Compound  Symmetry  Case  Method  Remark  Result  measured
V2Se3Te  -  sheet  PBE  -  unit-cell edge length a 3.406 Å; unit-cell parameter b 5.888 Å; average nearest-neighbor distance ⟨d$_{NN}$⟩ 2.536 Å; z$_{max}$ − z$_{min}$ of the atomic positions 3.444 Å; shortest Te–neighbor distance in the first coordination shell 2.721 Å; longest Te–X distance (X = first-shell neighbor) 2.722 Å  -
ZrO$_2$  Pca2$_1$, no. 29  (100) biaxial strain, ε = -1%  PBEsol  -  longest O–X distance (X = first-shell neighbor) 2.235 Å; lattice strain perpendicular to the (100) planes 0.731 %  -
MgSnS2  -  sheet, +2% uniaxial strain along a shortest lattice vector  PBE  -  strain energy per atom 1.332 meV/atom; uniaxial membrane stress (negative in compression) 0.656 N/m  -
zinc-blende InSb  F$\bar{4}$3m, no. 216  -  PBEsol  -  empirical Vickers hardness estimate 2.994 GPa; longitudinal wave velocity of the polycrystalline aggregate 3.496 km/s; aggregate shear-wave velocity V$_S$ 1.871 km/s; θ$_D$^el 190.8 K  Knoop hardness = 2.2 GPa (sphalerite, 25 g load), longitudinal speed of sound = 3.59 km/s (293 K), transverse speed of sound = 1.91 km/s (293 K), Debye temperature = 205 K (zincblende, from elastic constants, referred to 0 K)
wurtzite HgTe  P6$_3$mc, no. 186  -  PBEsol0  doubtful: the k-mesh, or the interpolation on it, may be too coarse  theoretical band gap E$_g$ 0.62 eV  HgTe (F-43m): band gap = 0.0 eV (300 K)
W2SSe3  P-6m2  -  PBE+D3(BJ)  -  theoretical direct gap E$_g$,dir 1.026 eV  -
InBi  P4/nmm, no. 129  under biaxial strain of +1.5% in the (001) plane, other dimensions fixed  PBE  doubtful: the k-mesh, or the interpolation on it, may be too coarse  average electron speed at the Fermi level 5.914 10⁵ m/s  -
ordered Sn$_{0.5}$Ge$_{0.5}$  P6$_3$mc, no. 186  -  LDA+SOC  doubtful  mean density of states in a window of roughly ±0.2 eV centred on E$_F$ 0.041 states/eV per atom  -
InGaZnO4  R3m  -  LDA  -  theoretical direct gap E$_g$,dir 1.315 eV  InGaZnO4 (R-3m): band gap = 3.27 eV (powder, optical gap)
WHfTe$_4$  -  isolated sheet  PBE  -  mean density of states in a window of roughly ±0.2 eV centred on E$_F$ 0.744 states/eV per atom  -
GaSc$_2$N$_3$  P3m1, no. 156  -  PET-MAD-S 1.6 (machine-learned potential)  -  mean atomic volume 13.3 A^3/atom  -
YAlSi2O7  C2  -  PBE  -  electron effective mass 0.51 m0  -